Calculated properties

At the r2SCAN level, CoNi$_{2}$Si (space group I4/mmm, no. 139) shows a density of 7.99 g/cm³, an energy above competing phases of 96 meV/atom, a cohesive energy of 4.98 eV/atom and a states at Fermi level of 0.44 per eV per atom.
According to r2SCAN+rVV10, ReBi$_{2}$O$_{6}$Cl (space group P$\bar{3}$m1, no. 164) has a density of 5.81 g/cm³, an energy above competing phases of 284 meV/atom and a cohesive energy of 4.44 eV/atom.
According to r2SCAN, MnNiTe$_{2}$ (space group P$\bar{3}$m1, no. 164) has a density of 7.05 g/cm³, a cohesive energy of 3.42 eV/atom and a states at Fermi level of 0.25 per eV per atom.
According to HSE06, WAu$_{2}$Se$_{4}$ (space group I$\bar{4}$2m, no. 121) has a computed band gap of 1.00 eV.
According to PBE, Co$_{2}$VTaSb$_{2}$ (space group I$\bar{4}$2d, no. 122) has a largest atomic moment of 1.76 μB, a magnetisation of 0.22 T, a size of the spin polarisation at Fermi level of 100 % and a lead of parallel spins over the best other order of 50.6 meV per magnetic atom.
At the r2SCAN level, LiSr2AlSi2 (space group Ibam) shows a computed band gap of 0.00 eV.
According to r2SCAN, MnScC$_{2}$ (space group P4/nmm, no. 129) has a density of 4.82 g/cm³, a cohesive energy of 5.91 eV/atom and a states at Fermi level of 0.212 per eV per atom.
According to r2SCAN, Zn3CrS4 (space group P-43m) has a volume of 20.0 Å³ per atom.
At the r2SCAN+rVV10 level, ordered CaBr$_{0.5}$Cl$_{1.5}$ (space group P4$_{2}$nm, no. 102) shows an energy of formation of -2.62 eV per atom.
According to r2SCAN, Sb$_{2}$S$_{3}$ (space group I$\bar{4}$3d, no. 220) has a volume of 31.4 Å³ per atom. In the lab, Sb2S3 (Pnma) shows a volume of 24.33 Å³/atom (225 K, diffraction).
At the a learned potential, quasi-harmonic to first order, on a structure that the potential relaxed and DFT didn't level, Bi$_{2}$HgCs$_{4}$ (space group R$\bar{3}$m, no. 166) shows a mean linear thermal expansion at 300 K by a learned potential of 24.7 10⁻⁶/K, a mean Grüneisen parameter at 300 K by a learned potential of 1.08, a thermal pressure coefficient at 300 K by a learned potential of 0.81 MPa/K, a thermal expansion along a at 300 K by a learned potential of 32.2 10⁻⁶/K, a thermal expansion along b at 300 K by a learned potential of 32.2 10⁻⁶/K and a thermal expansion along c at 300 K by a learned potential of 9.7 10⁻⁶/K.
At the r2SCAN+rVV10 level, NaTlTe2 (space group I-42d) shows a net moment of 0.00 μB per atom.
At the r2SCAN+rVV10 level, NaSbSe$_{2}$ (space group P4$_{1}$2$_{1}$2, no. 92) shows a density of 4.84 g/cm³, an energy above competing phases of -50 meV/atom and a cohesive energy of 3.08 eV/atom. As measured, NaSbSe2 (β, NaCl type, high-temperature modification, Fm-3m) has a density of 4.73 g/cm³ (X-ray density).
According to r2SCAN+U, Cr$_{3}$KO$_{8}$ (space group P$\bar{3}$m1, no. 164) has a computed least direct gap of 2.04 eV.
According to r2SCAN, HfRhAs (space group Pnma) has a bulk modulus of 196 GPa.
At the r2SCAN+rVV10 level, CoSI (space group F$\bar{4}$3m, no. 216) shows a net moment of 0.00 μB per atom.
At the r2SCAN+U level, LiFeTiO4 (space group Cm) (remark: the magnetic order is undecided) shows a lead of parallel spins over the best other order of -76 meV per magnetic atom.
At the r2SCAN level, ScLa$_{5}$Sb$_{3}$ (space group I4/mmm, no. 139) shows a density of 6.45 g/cm³, an energy above competing phases of 4 meV/atom, a cohesive energy of 4.54 eV/atom and a states at Fermi level of 0.89 per eV per atom.
At the r2SCAN level, CsAs$_{3}$F$_{10}$ (space group Cm, no. 8) shows an energy of formation of -2.38 eV per atom.
According to r2SCAN+rVV10, VP$_{2}$O$_{7}$ (space group Fdd2, no. 43) has an energy of formation of -2.44 eV per atom.
At the r2SCAN level, LaTlTe$_{2}$ (space group P6$_{3}$/mmc, no. 194) shows an energy of formation of -1.34 eV per atom.
At the r2SCAN level, RuV$_{2}$B$_{2}$ (space group Cmmm, no. 65) shows a net moment of 0.00 μB per atom.
At the PBE level, defect chalcopyrite ZnGa2S4 (space group I-4) shows a density of 3.65 g/cm³, an energy above competing phases of -27 meV/atom and a cohesive energy of 3.40 eV/atom. In experiments on it, the density is 3.8 g/cm³ (thiogallate).
At the r2SCAN level, MnSrAs (space group P6$_{3}$/mmc, no. 194) shows a largest atomic moment of 3.74 μB, a magnetisation of 0.00 T, a size of the spin polarisation at Fermi level of 0.0 % and a lead of parallel spins over the best other order of -33 meV per magnetic atom.